Simulation summary

formula; space group; system; method; remark; result; experiment
V3Ag2; I4/mmm; -; r2SCAN+rVV10; -; density of states within about 0.4 eV of the Fermi level 0.765 states/eV per atom; -
VSn2TaTe5Se3; #6; -; r2SCAN+D3(BJ); -; "density 6.646 g/cm³; mean distance to the nearest neighbour 2.666 Å; lattice constant a 7.076 Å; lattice constant b 3.714 Å; lattice constant c 12.78 Å; β of the conventional cell 90.08 °"; -
Mg2Cd3Zn3O8; #6; Mg_{i}[0] defect, 32-atom supercell, referenced to the pure elements; SevenNet-l3i5 (machine-learned potential); -; formation energy -0.25 eV; -
SrPtZn; P-62m; (10-10) surface, 18.8 Å film; r2SCAN; -; surface energy 0.87 J/m2; -
CeAgPb; P63mc; (10-10) surface, 4.2 Å film; r2SCAN; -; work function 4.15 eV; -
Zn4SnGeO8; #12; V_{Zn}[0] defect (6-fold site), 28-atom supercell, referenced to the pure elements; MACE-MPA-0 (machine-learned potential); -; formation energy 4.97 eV; -
Ba2HfOS3(010) slab; #71; 5.0 Å thick film; r2SCAN; -; surface energy 0.58 J/m2; -
Pb5S2SeTe2; #44; -; HSE06; -; "computed widest gap near the Fermi level 0.785 eV; computed gap between filled and empty levels 0.785 eV"; -
U2Ir2Sn(100) slab; #127; 7.6 Å thick film; r2SCAN; -; net magnetic moment 0.89 μB/atom; -
hexagonal GeSb4Te7; -; W_{Sb} defect (site 2 of 2), 1/16 substitution; HSE06; doubtful: it includes the strain energy of another functional's geometry; substitution energy 1.21 eV; -
AgAlO2; -; (100) film, about 11 Å thick, with copper in place of the outermost silver; r2SCAN; -; computed band gap 0.68 eV; -
Li2CO3; #194; -; r2SCAN; -; formation energy -1.88 eV/atom; Li2CO3 (C2/c): formation enthalpy -2.1 eV/atom (thermochemical compilation)
W4MoS10; R3m; I substituting for S (site 5 of 10), 1 in 30; r2SCAN+D3(BJ); -; substitution energy 2.21 eV; -
Si2Se; Cmcm; sheet, 2 layers; r2SCAN; -; computed band gap 0.16 eV; -
Zn16CS15; #156; -; mBEEF; doubtful: the moment doesn't fit the electron count, so bands are partly filled on this k-mesh; largest spin moment on one atom 0.556 μB; -
CoNi4Si10; I4/m; -; HSE06; -; computed band gap 0.00 eV; -